DFT results

monoclinic Al$_{4}$SbP$_{3}$ (P2$_{1}$) was studied in HSE06 (remark: without LO-TO splitting), where its highest phonon wavenumber at q = 0 (without LO–TO splitting) equals 436 cm^-1.
Within PBEsol, MnP-type VS (remark: without LO-TO splitting) is found to have a highest phonon wavenumber at q = 0 (without LO–TO splitting) of 412 cm^-1.
Within PBEsol, LiRuBi2O6 (R3) (remark: not the ground state; without LO-TO splitting) is found to have a highest phonon wavenumber at q = 0 (without LO–TO splitting) of 638 cm^-1.
trigonal Mg$_{4}$Zn$_{4}$S$_{7}$Se (P3m1) was studied in PET-OMat-S (machine-learned potential) (remark: without LO-TO splitting), where its highest phonon wavenumber at q = 0 (without LO–TO splitting) equals 391 cm^-1.
hexagonal LiNbTe$_{2}$ (P6$_{3}$/mmc) was studied in r2SCAN (remark: without LO-TO splitting), where its highest phonon wavenumber at q = 0 (without LO–TO splitting) equals 333 cm^-1.
trigonal NiPTe (P3m1) was studied in rVV10 (remark: without LO-TO splitting), where its highest phonon wavenumber at q = 0 (without LO–TO splitting) equals 260 cm^-1.
rhombohedral Cd$_{4}$Zn$_{3}$S$_{5}$Te$_{2}$ (R3m) ((0001) in-plane biaxial strain of +0.5%) was studied in PET-OMat-S+D3(BJ) (machine-learned potential) (remark: without LO-TO splitting), where its highest phonon wavenumber at q = 0 (without LO–TO splitting) equals 320 cm^-1.
Ga5N2PSbAs (Cm) was studied in r2SCAN (remark: without LO-TO splitting), where its highest phonon wavenumber at q = 0 (without LO–TO splitting) equals 556 cm^-1.
Sc3ZnN (Pm-3m) was studied in HSE06 (remark: without LO-TO splitting), where its highest phonon wavenumber at q = 0 (without LO–TO splitting) equals 468 cm^-1.
HfSe2 (R-3m) was studied in rev-vdW-DF2 (remark: without LO-TO splitting), where its highest phonon wavenumber at q = 0 (without LO–TO splitting) equals 214 cm^-1.
rhombohedral Ga$_{4}$AlP$_{3}$As$_{2}$ (R3m) ((10$\bar{1}$0) in-plane biaxial strain of +3%) was studied in r2SCAN (remark: without LO-TO splitting), where its highest phonon wavenumber at q = 0 (without LO–TO splitting) equals 412 cm^-1.
ZrRu2Zn (P4/mmm) was studied in BEEF-vdW (remark: without LO-TO splitting), where its highest phonon wavenumber at q = 0 (without LO–TO splitting) equals 223 cm^-1.
tetragonal Mg$_{2}$SnSiN$_{4}$ (I$\bar{4}$) was studied in PBEsol (remark: without LO-TO splitting), where its highest phonon wavenumber at q = 0 (without LO–TO splitting) equals 768 cm^-1.
spinel ZnGa$_{2}$O$_{4}$ (uniaxial [111] strain of -1.5%, laterally clamped) was studied in r2SCAN (remark: without LO-TO splitting), where its highest phonon wavenumber at q = 0 (without LO–TO splitting) equals 724 cm^-1. In experiments on unstrained ZnGa2O4 (Fd-3m), the highest zone-centre phonon is 706 cm⁻¹ (powder, Raman).
monoclinic In$_{2}$Al$_{2}$SbAs$_{3}$ (Cm) was studied in r2SCAN (remark: without LO-TO splitting), where its highest phonon wavenumber at q = 0 (without LO–TO splitting) equals 347 cm^-1.
SrCa3S4 (P4/mmm) (+0.75% uniaxial strain along [110]) was studied in PBEsol (remark: without LO-TO splitting), where its highest phonon wavenumber at q = 0 (without LO–TO splitting) equals 286 cm^-1.